crystal, symmetry, system, theory, remark, result, experimental value
lanthanum monobismuthide, "P4/mmm, no. 123", -, r2SCAN, doubtful, density of states within about 0.2 eV of the Fermi level 0.395 states/eV per atom; mean Fermi velocity 3.555 10⁵ m/s, -
Rh5Cr, "P4/mmm, no. 123", +2.4% uniaxial strain along [100], r2SCAN, -, volume 14 Å³/atom, -
rock-salt gallium(II) telluride, -, +1% uniaxial strain along [110], GW (G0W0@PBE), -, density of states within about 0.2 eV of the Fermi level 0.404 states/eV per atom; mean Fermi velocity 11.27 10⁵ m/s, -
Pd7Pt3, "Amm2, no. 38", -, PET-OMat-S (machine-learned potential), -, shear modulus (Hill average) 41.49 GPa; Young's modulus (Hill average) 115.8 GPa; Poisson's ratio (Hill average) 0.396; longitudinal speed of sound in a polycrystal 4.088 km/s; transverse speed of sound in a polycrystal 1.698 km/s; elastic Debye temperature 230.1 K, -
scandium orthophosphate, "P6222, no. 180", on the lattice of AlPO4, evGW@r²SCAN, -, calculated band gap 8.8 eV, "unstrained ScPO4 (I41/amd): optical gap 7.5 eV (powder, exciton peak in VUV luminescence excitation spectrum)"
Ba2Au6SiGe, P4mm, at 6 GPa, PBEsol, "doubtful: the k-mesh, or the interpolation on it, may be too coarse", density of states within about 0.2 eV of the Fermi level 0.401 states/eV per atom, -
TiHf2Se6, "C2/m, no. 12", -0.5% uniaxial strain along [010], LDA, -, density of states within about 0.2 eV of the Fermi level 0.124 states/eV per atom, -
Sn2NbSe2S4, "C2/m, no. 12", +0.75% biaxial strain in the (001) plane, r²SCAN+D3(BJ), -, longest distance from S to its first shell of neighbours 2.629 Å; strain normal to the (001) plane -0.366 %, -